NiCoB2 (space group Amm2), under 8 GPa by DFT-r2SCAN => electrical resistivity at 300 K 13.6 uOhm cm
Mg2PN3 (space group Cmc21) by HSE06+BSE => binding energy of the lowest zero-momentum exciton 0.579 eV, real part of the complex refractive index at 589 nm with excitonic effects 2.112
Al2Pt5Y (space group I4/mmm) by DFT-r2SCAN => formation energy from the elements -1.15 eV per atom
Ca2La4Pb2ON (space group I4/mmm) by DFT-HSE06 => calculated VBM–CBM gap 0.00 eV
NiLi2O2 (space group Immm) by DFT-r2SCAN (remark: without LO-TO splitting) => maximum zone-center phonon frequency (no LO-TO splitting) 635 cm⁻¹
ZnNa2SiS2Se2 (space group Fmm2) by DFT-PBEsol => wavenumber of the lowest-lying optical phonon at the Brillouin zone centre (negative if imaginary) 60.57 cm⁻¹, mean electronic dielectric constant ε∞ 4.806, polarization-averaged long-wavelength refractive index 2.192
Ru (space group R-3m) by DFT-r2SCAN => atomic volume 13.5 Å³ per atom; vs lab value: Ru (P63/mmc): volume 13.55 Å³/atom (diffraction)
SnInAsSe (space group P3m1) by PET-OMAD-S+D3(BJ) (machine-learned potential) => formation energy from the elements -0.22 eV per atom